We ran GGA-PBEsol on monoclinic CsLiMgS2 in C2/m, no. 12 and found that its static dielectric constant κ is 8.4. When indium vanadate-V (+3% biaxial strain parallel to (001), zero out-of-plane strain) is calculated with GGA-PBEsol, the static dielectric constant κ is 40.5. We ran r2SCAN+D3(BJ)-ATM on trigonal LiIrSe2 in P-3m1, no. 164 (remark: doubtful) and found that its static dielectric constant κ is 16.4. When tetragonal Rb2SeF4Br2 in I4/mmm, no. 139 is calculated with GGA-PBEsol, the static dielectric constant κ is 7.6. We ran GGA-PBEsol on trigonal K3HCl2 in P-3m1, no. 164 and found that its static dielectric constant κ is 6.3. When rhombohedral ScNaSe2 in R3m, no. 160 (using the ScAgSe2 cell parameters) is calculated with GGA-PBEsol, the static dielectric constant κ is 13.0. We ran r²SCAN on orthorhombic LaScS3 in Cmcm, no. 63 (using the LaYS3 cell parameters) and found that its static dielectric constant κ is 30.4. We ran r2SCAN+D3(BJ) on monoclinic Na5CuO4 in C2/m, no. 12 (remark: doubtful) and found that its static dielectric constant κ is 7.5. We ran GGA-PBEsol on trigonal NaCu3Se2 in P-3m1, no. 164 (remark: doubtful) and found that its static dielectric constant κ is 13.2. We ran GGA-PBEsol on orthorhombic Rb2Au2SeS3 in Amm2, no. 38 and found that its static dielectric constant κ is 9.5. We ran r2SCAN+D3(BJ)-ATM on wurtzite gallium(III) phosphide (+1.5% biaxial strain parallel to (10-10), zero out-of-plane strain) and found that its static dielectric constant κ is 11.3. Measurements on unstrained GaP (zincblende, F-43m) find a static permittivity of 11.1 (298 K). When triclinic Li2TaNb5O16 in P1, no. 1 is calculated with GGA-PBEsol, the static dielectric constant κ is 31.3. We ran r2SCAN+D3(BJ)-ATM on tetragonal MgY2ZrN4 in I-42m, no. 121 and found that its static dielectric constant κ is 11.3. When tetragonal AlGaSe5 in I-4, no. 82 (at p = 1 GPa) is calculated with r2SCAN+D3(BJ)-ATM, the static dielectric constant κ is 21.5. When CuAlSe2 in P63/mmc is calculated with r²SCAN, the static dielectric constant κ is 9.9. In the lab, CuAlSe2 (I-42d) shows a static permittivity of 8.28 (in the basal plane, polarised infrared reflectivity). When monoclinic strontium dialuminate (SrAl4O7) in C2/c, no. 15 (-1% uniaxial strain parallel to [010]) is calculated with GGA-PBEsol, the static dielectric constant κ is 8.1.